| Crystal | Symmetry | System | Functional | Remark | Result | measured |
|---|---|---|---|---|---|---|
| trigonal NaLi2H3 | P-3m1, no. 164 | uniaxial strain ∥ [11-20]: +2% | PBE+D4 | - | mean electronic relative permittivity 3.703 | - |
| pyrochlore lutetium hafnate | Fd-3m, no. 227 | - | PBEsol | - | mean electronic relative permittivity 4.714; long-wavelength refractive index (mean over directions) 2.171; birefringence (extraordinary less ordinary index) 0.000 | - |
| rhombohedral perovskite caesium germanium bromide | - | ε_biax = -2% in the (0001) plane | PBE | doubtful | mean electronic relative permittivity 4.109; long-wavelength refractive index (mean over directions) 2.027 | - |
| BaCdPF | P4/nmm | - | PBE | doubtful | mean electronic relative permittivity 7.178; long-wavelength refractive index (mean over directions) 2.679 | - |
| willemite-II trisilicon tetranitride | - | ε_biax = -3% in the (111) plane | r2SCAN | - | mean electronic relative permittivity 4.363 | unstrained Si3N4 (P63/m): electronic permittivity = 4 |
| GaAlN2 | Pmc21 | - | r2SCAN | - | mean electronic relative permittivity 4.760; long-wavelength refractive index (mean over directions) 2.182 | Al0.5Ga0.5N (alloy, P63mc): electronic permittivity = 4.4 (film, in the basal plane, infrared ellipsometry) |
| cubic LiH (lithium hydride) | Fm-3m, no. 225 | ε_biax = +1% in the (001) plane | PBE | - | mean electronic relative permittivity 4.396; long-wavelength refractive index (mean over directions) 2.097; birefringence (extraordinary less ordinary index) -0.022 | unstrained LiH (Fm-3m): refractive index = 1.9847 (at 589.2 nm, 298 K, prism refraction); unstrained LiH (NaCl type, Fm-3m): electronic permittivity = 3.6 (infrared reflectivity oscillator fit) |
| tetragonal SrTiO3 (strontium titanium oxide) | P4mm, no. 99 | at a pressure of 5 GPa | PBEsol | - | mean electronic relative permittivity 6.334; long-wavelength refractive index (mean over directions) 2.517; birefringence (extraordinary less ordinary index) 0.000 | SrTiO3 (cubic, Pm-3m) at ambient pressure: refractive index = 2.409 (at 589 nm, synthetic); SrTiO3 (perovskite, Pm-3m) at ambient pressure: electronic permittivity = 5.2; SrTiO3 (phase not stated) at ambient pressure: size of the birefringence = 0.0024 (single crystal, fully 18O-substituted, approximate low-temperature maximum, under 1.40 kV/cm along [110], rotating analyzer) |
| tetragonal ordered In0.25Ga0.75N | P-4m2, no. 115 | - | PBEsol | doubtful | mean electronic relative permittivity 7.483; long-wavelength refractive index (mean over directions) 2.736 | - |
| galena (lead sulphide) | - | ε = +3.6% along [111], all other strain components zero | PBE | doubtful | mean electronic relative permittivity 14.96; long-wavelength refractive index (mean over directions) 3.868 | unstrained PbS (cubic, Fm-3m): electronic permittivity = 17.2; unstrained PbS (galena, Fm-3m): refractive index = 4.3 (at 589 nm) |
| trigonal In2AlAs3 | P3m1, no. 156 | constrained to the In2AlP3 lattice | PBEsol | doubtful | mean electronic relative permittivity 11.84; long-wavelength refractive index (mean over directions) 3.441 | - |
| HfSi3O8 | C222 | - | r2SCAN+D3(BJ)-ATM | - | mean electronic relative permittivity 3.403; long-wavelength refractive index (mean over directions) 1.845 | - |
| zinc-blende gallium mononitride | F-43m, no. 216 | at a pressure of 4.5 GPa | LDA | - | mean electronic relative permittivity 5.637 | GaN (zinc blende, F-43m) at ambient pressure: electronic permittivity = 5.35 (single crystal, 300 K) |
| 4H-stannic sulfide | P63mc, no. 186 | ε_biax = +1.6% in the (0001) plane | LDA | doubtful | mean electronic relative permittivity 8.552 | unstrained SnS2 (P-3m1): electronic permittivity = 5.7 (along c, infrared reflectivity) |
| orthorhombic BaTiO3 (barium titanium oxide) | Amm2, no. 38 | at a pressure of 10 GPa | PBEsol | - | mean electronic relative permittivity 6.717; long-wavelength refractive index (mean over directions) 2.592 | BaTiO3 (P4mm) at ambient pressure: electronic permittivity = 5.76 (approximate, square of visible refractive index 2.4); BaTiO3 (orthorhombic, Amm2) at ambient pressure: refractive index = 2.395 (at 589 nm, least principal value) |
| LiBr | Fm-3m | on the lattice of LiCl | PBEsol | - | mean electronic relative permittivity 3.989; long-wavelength refractive index (mean over directions) 1.997; birefringence (extraordinary less ordinary index) 0.000 | unstrained LiBr (phase not stated): electronic permittivity = 3.17 (4 K); unstrained LiBr (rocksalt, Fm-3m): refractive index = 1.78 (single crystal) |
| Na3LiS4 | P-6m2 | -1% uniaxial strain along [0001] | PBEsol | doubtful | mean electronic relative permittivity 4.440 | - |
| trigonal Al5InSb6 | P31m, no. 157 | - | r2SCAN | doubtful | mean electronic relative permittivity 10.56; long-wavelength refractive index (mean over directions) 3.250 | - |
| rhombohedral ordered Cd0.25Zn0.75S0.5Se0.5 | R3m, no. 160 | ε_biax = -1.2% in the (11-20) plane | PBEsol | doubtful | mean electronic relative permittivity 6.847; long-wavelength refractive index (mean over directions) 2.617 | - |
| zinc-blende CdTe | F-43m | +1% uniaxial strain along [111] | PBEsol | doubtful | mean electronic relative permittivity 9.592; long-wavelength refractive index (mean over directions) 3.097 | unstrained CdTe (F-43m): electronic permittivity = 7.1; unstrained CdTe (zincblende, F-43m): refractive index = 2.75 (at 1400 nm, 300 K) |
| stishovite (silicon(IV) oxide) | P42/mnm, no. 136 | uniaxial strain ∥ [100]: -3% | PBE+D2 | - | mean electronic relative permittivity 3.446 | unstrained SiO2 (amorphous): electronic permittivity = 2.13 (293 K, square of refractive index) |
| ZB indium monophosphide | - | - | LDA | doubtful | mean electronic relative permittivity 12.18; long-wavelength refractive index (mean over directions) 3.490 | electronic permittivity = 9.61, refractive index = 3.5 (at 632 nm, 298 K) |
| trigonal ordered Mg0.25Zn0.75O | P3m1, no. 156 | ε_biax = +2.4% in the (0001) plane | PBEsol | doubtful | mean electronic relative permittivity 4.601; long-wavelength refractive index (mean over directions) 2.145 | - |
| TiO2 | P6222 | - | PBEsol | - | mean electronic relative permittivity 3.663; long-wavelength refractive index (mean over directions) 1.914 | TiO2 (anatase, I41/amd): refractive index = 2.554 (at 589 nm); TiO2 (rutile, P42/mnm): electronic permittivity = 7.33 (low temperature) |
| monoclinic ordered MoSe1.25Te0.75 | Pm, no. 6 | under biaxial strain of -1.5% in the (001) plane, other dimensions fixed | PBE+D3(BJ) | doubtful | mean electronic relative permittivity 16.09; long-wavelength refractive index (mean over directions) 4.011 | - |
| monoclinic YSc2InN4 | P2/m, no. 10 | uniaxial strain ∥ [001]: +1% | PBE | doubtful | mean electronic relative permittivity 10.19; long-wavelength refractive index (mean over directions) 3.193 | - |
| NaTaS3 | R3c | - | PBE | doubtful | mean electronic relative permittivity 11.64; long-wavelength refractive index (mean over directions) 3.412 | - |
| vacancy-ordered double perovskite caesium hexachloroplumbate(IV) | - | at a pressure of 1.5 GPa | PBE | doubtful | mean electronic relative permittivity 3.433; long-wavelength refractive index (mean over directions) 1.853 | - |
| zinc-blende carborundum | - | - | PBE | - | mean electronic relative permittivity 6.955; long-wavelength refractive index (mean over directions) 2.637; birefringence (extraordinary less ordinary index) 0.000 | electronic permittivity = 6.38 (3C, infrared transmission), refractive index = 2.647 (β, at 589 nm); SiC (phase not stated): size of the birefringence = 0.043 (visible) |
| Mg3ZnO4 | Cmmm | +2.4% biaxial strain in the (001) plane | r2SCAN | - | mean electronic relative permittivity 3.401 | - |
| TeSe5 | P1 | -3% uniaxial strain along [001], other dimensions held | PBEsol | doubtful | mean electronic relative permittivity 34.87; long-wavelength refractive index (mean over directions) 5.905 | - |
| AlBN2 | P-6m2 | at 4 GPa | LDA | - | mean electronic relative permittivity 5.261 | - |